Calculated properties

Q: What does r²SCAN give for ZnVO(AsO4) (#62)?
A: The nearest-neighbour As–O distance is 1.66 Å, the nearest-neighbour Zn–O distance is 1.86 Å and the nearest-neighbour V–O distance is 1.92 Å.

Q: What does r²SCAN give for Sc4Cu3Ag (#123)?
A: The plasma frequency ω_p is 4.94 eV, the √⟨v_F²⟩ is 5.10 ×10⁵ m/s, the product of electrical resistivity ρ and carrier mean free path λ is 10.7 ×10⁻¹⁶ Ω m², the ω_p,min is 4.81 eV, the Drude plasma energy (maximum over directions) is 5.01 eV and the resistivity × MFP along the best axis is 9.95 ×10⁻¹⁶ Ω m².

Task: estimate the r²SCAN+U+rVV10 result for K3Mn2Cl9 (#15).
Answer: hull distance 35 meV per atom and crystallographic density D_x 2.53 g/cm^3

Task: estimate the r²SCAN result for Sr2Pd4AgGa3 (#115).
Answer: Sr 4d projected DOS at the Fermi level (states/eV per Sr atom) 0.42, Pd 4d projected DOS at the Fermi level (states/eV per Pd atom) 0.25, Ag 4d projected DOS at the Fermi level (states/eV per Ag atom) 0.058, Ga 4s projected DOS at the Fermi level (states/eV per Ga atom) 0.073 and Ga 4p projected DOS at the Fermi level (states/eV per Ga atom) 0.65

Q: What does r²SCAN give for Rb2NaRhH6 (#164)?
A: The theoretical band-gap energy is 3.3 eV.

Q: What does r²SCAN give for Sr2AgAu3Ge4 (#115)?
A: The wavelength at the reflectance minimum is 460 nm and the reflectivity at the bottom of the spectral dip is 35 %.

Task: estimate the r²SCAN+rVV10 shifted to the HSE06 gap result for LiTl2SbS4 (#82).
Answer: real part of the refractive index at 589 nm with the electric field perpendicular to c 2.77 and real part of the refractive index for E ∥ c at 589 nm 2.58

Q: What does HSE give for KUTaO6 (#74)?
A: The theoretical smallest direct gap is 3.62 eV, the theoretical E_g^SOC is 3.17 eV and the theoretical lowest direct energy gap with spin–orbit effects is 3.20 eV.

Q: What does r²SCAN give for Ti4C3 (C2/m)?
A: The ρλ along the worst axis is 23.5 ×10⁻¹⁶ Ω m².

Task: estimate the r²SCAN result for Y2IrSn4 (Amm2).
Answer: absorptive part of the interband relative permittivity at 3 eV 16 and absorptive part of the interband relative permittivity at 5 eV 9.1

Q: What does r²SCAN give for Pd6PtAg (#123)?
A: The formation energy from the elements is 0.0 eV per atom.

Q: What does r²SCAN+U give for Mn2CrTaO6 (#146)?
A: The formation energy from the elements is -2.5 eV per atom.

Q: What does r²SCAN give for HfNbBi (#12)?
A: The bare conduction-electron plasma energy E_p is 3.47 eV, the unscreened plasma energy (minimum over polarisation directions) is 2.18 eV, the lowest volume plasmon energy E_p is 18.00 eV, the fraction of incident sunlight absorbed by an opaque specimen is 48 %, the visible light transmittance of a 10 nm film is 21 % and the hyperbolic bandwidth is 0.00 eV.

Task: estimate the r²SCAN+U result for AgMn(PO4)2 (#2).
Answer: local magnetic moment on Ag -0.31 Bohr magnetons and local magnetic moment on Mn 2.58 Bohr magnetons

Task: estimate the r²SCAN result for Sc11Pt4Ga9 (#65).
Answer: mean Sc Bader volume 11.6 Å^3, mean Pt Bader volume 25.2 Å^3 and mean Ga Bader volume 24.0 Å^3

Q: What does r²SCAN give for Cu2HgGeTeS3 (#8)?
A: The occupation n_3d per Cu atom is 9.8, the occupied Cu 3d band centre relative to the VBM is -2.02 eV, the occupation n_5d per Hg atom is 10, the occupied Hg 5d band centre relative to the VBM is -7.37 eV, the occupation n_4s per Ge atom is 1.3 and the occupied Ge 4s band centre relative to the VBM is -10.45 eV.

Task: estimate the r²SCAN result for Sr3Au4Al2 (C2/m).
Answer: ρλ along the worst axis 33.0 ×10⁻¹⁶ Ω m²

Task: estimate the r²SCAN result for CuMoO4-III.
Answer: mean Cu Bader volume 9.2 Å^3, mean Mo Bader volume 8.9 Å^3 and mean O Bader volume 12.2 Å^3

Q: What does r²SCAN give for MgAu2Ge (#11)?
A: The ρλ along the worst axis is 17.1 ×10⁻¹⁶ Ω m².

Q: What does r²SCAN give for Ca2Ni3Rh (#166)?
A: The magnetisation μ_0M is 0.046 T and the spin polarization ratio at the Fermi level is -21 %.

Task: estimate the r²SCAN+rVV10 shifted to the HSE06 gap result for CsCaBiCl6 (#149).
Answer: optical absorption edge at 1 μm⁻¹ (direct transitions only) 5.12 eV, theoretical E_onset − E_g 0.02 eV, optical absorption edge at 10 μm⁻¹ (direct transitions only) 5.21 eV, direct absorption coefficient at 589 nm 0.00 per μm and ideal PCE at 0.5 μm absorber thickness (direct transitions only) 0.0 %

Task: estimate the HSE result for AlSnIrO6 (#163).
Answer: magnitude of the largest Ir magnetic moment within atomic spheres 0.87 Bohr magnetons and magnitude of the largest O magnetic moment within atomic spheres 0.13 Bohr magnetons

Task: estimate the HSE result for Rb4K2Hg2O (C2/m).
Answer: theoretical band-gap energy 0.0 eV

Task: estimate the r²SCAN result for LaHfIr (#129).
Answer: shear modulus 18.7 GPa, Young's modulus (Y) 52.8 GPa, Poisson's ratio ν 0.41, crystallographic density D_x 11.5 g/cm^3, bulk modulus under hydrostatic loading 102 GPa and universal anisotropy index A^U 3.5

Task: estimate the r²SCAN+rVV10 result for Cs2PaBr6 (#225).
Answer: nearest-neighbour Pa–Br distance 2.79 Å and nearest-neighbour Cs–Br distance 3.90 Å

Task: estimate the r²SCAN result for WMnB (#12).
Answer: DOS at E_F with SOC 0.31 per eV per atom and cohesive energy including spin-orbit coupling 5.90 eV per atom

Task: estimate the r²SCAN+rVV10 result for C10H12N4OS (#2).
Answer: mean Bader charge on carbon atoms 0.26 e, mean Bader charge on hydrogen atoms 0.15 e, mean Bader charge on oxygen atoms -1.15 e, mean Bader charge on nitrogen atoms -0.81 e and mean Bader charge on sulfur atoms -0.04 e

Q: What does r²SCAN+rVV10 give for C10H7F3N2O2 (P21)?
A: The volume per atom is 11 Å³ per atom.
In the lab, it shows a volume of 11.67 Å³/atom (293 K, diffraction).

Task: estimate the r²SCAN result for Sr2GaRhO5 (#36).
Answer: mean Bader charge on strontium atoms 1.58 e, mean Bader charge on gallium atoms 1.90 e, mean Bader charge on rhodium atoms 1.24 e and mean Bader charge on oxygen atoms -1.26 e

Task: estimate the r²SCAN result for Y2MgPd9 (#123).
Answer: nearest-neighbour Mg–Pd distance 2.77 Å, nearest-neighbour spacing d(Pd–Pd) 2.77 Å and nearest-neighbour Y–Pd distance 2.87 Å

Q: What does r²SCAN give for BaLaRuIn2 (#123)?
A: The Re(ε) at 633 nm is 7.4 and the ε″(633 nm) is 13.

Q: What does r²SCAN give for GdCo9Si2 (#141)?
A: The plasma frequency ω_p is 2.35 eV, the √⟨v_F²⟩ is 1.95 ×10⁵ m/s, the product of electrical resistivity ρ and carrier mean free path λ is 22.7 ×10⁻¹⁶ Ω m², the ω_p,min is 2.32 eV, the Drude plasma energy (maximum over directions) is 2.40 eV and the resistivity × MFP along the best axis is 21.9 ×10⁻¹⁶ Ω m².